MACE-MPA-0 (machine-learned potential) run on Ge1 Se5 Sn4 (No. 166) finished: ΔH_f = -0.39 eV/atom
HSE06+D3(BJ) run on aluminium monotelluride (AlTe) (No. 166) (remark: doubtful: it includes the strain energy of another functional's geometry) finished: ΔH_f = -0.38 eV/atom
r²SCAN run on strontium orthogermanate (Sr2GeO4) (No. 11), under 4 GPa (remark: without LO-TO splitting) finished: highest phonon wavenumber at q = 0 (without LO–TO splitting) = 768 cm⁻¹
DFT-LDA run on Ga2 Lu1 Te6 Y1 (No. 8) (remark: doubtful: it includes the strain energy of another functional's geometry) finished: mixing enthalpy with respect to Cmc21 LuGaTe3 and Cmc21 YGaTe3 = 0.364 meV per atom
HSE run on FeB (Cmcm) finished: net magnetization = 1.31 Bohr magnetons per atom; vs measured: FeB (FeB type, Pnma): saturation moment per atom = 0.56 μB (bulk magnetic measurements)
AM05 run on Ir2 Ta1 Zr5 (No. 115) finished: DOS within ~0.2 eV of E_F = 1.121 states/eV per atom
r²SCAN run on Hg1 K1 Li1 S2 (No. 119) finished: directionally averaged hole effective mass (harmonic mean) = 0.501 m₀
PBE0 run on O3 Sr2 Zn1 (No. 62), (100) biaxial strain, ε = -1% finished: calculated band gap = 5.11 eV
DFT-LDA run on Al3 Mn2 V1 (No. 123) finished: DOS within ~0.2 eV of E_F = 0.693 states/eV per atom, spin polarization near E_F = -10.73 %, largest single-site spin moment (m_max) = 2.226 μB
r²SCAN run on Br1 C1 La1 N2 (No. 11) finished: lowest zone-centre optic mode frequency (negative when imaginary) = 76.17 cm⁻¹, relative permittivity ε_r (electronic contribution, averaged over directions) = 4.717, isotropically averaged refractive index n(λ → ∞) = 2.172
GW (G0W0@r2SCAN) run on SiO2 (I4/m) finished: calculated band gap = 9.69 eV; vs measured: SiO2 (phase not stated): band gap = 9.0 eV (300 K)
GGA-PBEsol run on TiAl3-type TaPd3 finished: ΔH_f = -0.52 eV/atom; vs measured: formation enthalpy = -144.4 kJ/mol, or -0.3742 eV/atom (direct synthesis calorimetry at 1473 K)
DFT-LDA run on boron nitride (BN) (No. 187) finished: energy per atom referenced to the P63/mmc structure = -0.63 meV per atom
PBEsol+DMFT run on Al4 Mo1 W1 (No. 65) finished: largest screened d-shell local moment in the paramagnetic phase = 0.254 μB, max. instantaneous d moment = 1.786 μB, quasiparticle mass renormalization = 1.078
MS0 run on As1 Ba4 Bi1 Cd2 Sb2 (No. 6) (remark: doubtful: it includes the strain energy of another functional's geometry) finished: ΔH_f = -0.90 eV/atom
r²SCAN run on Rh1 Sr2 (No. 225) finished: ΔH_f = -0.12 eV/atom